Simulation summary

In the lab, Cu2O(SeO3) (cubic, P213) shows a bulk modulus of 74.8 GPa (quoted from earlier high-pressure experiment). According to r²SCAN+U, monoclinic Cu2O(SeO3) (Cc, no. 9) has a bulk modulus K of 87 GPa.
At the r²SCAN level, Nb3N (P21/m) shows a bulk modulus K of 214 GPa.
According to r²SCAN, rhombohedral Ta6Co6Si (R-3m, no. 166) has a bulk modulus K of 253 GPa.
According to PBEsol, cubic ZrCoPdIn (F-43m, no. 216) has a bulk modulus K of 155 GPa.
According to r²SCAN, tetragonal Li2Cu4AuAsCl (P4/nmm, no. 129) has a bulk modulus K of 63 GPa.
At the r²SCAN level, orthorhombic CrMn2Co3B3 (Pmma, no. 51) shows a bulk modulus K of 229 GPa.
According to r²SCAN, triclinic Si3B22C4 (P1, no. 1) has a bulk modulus K of 217 GPa.
Measurements on AlPO4 (berlinite, P3121) find a bulk modulus of 29.3 GPa (298 K, adiabatic, constant electric field). According to r²SCAN+rVV10, tetragonal AlPO4 (I-4, no. 82) has a bulk modulus K of 22 GPa.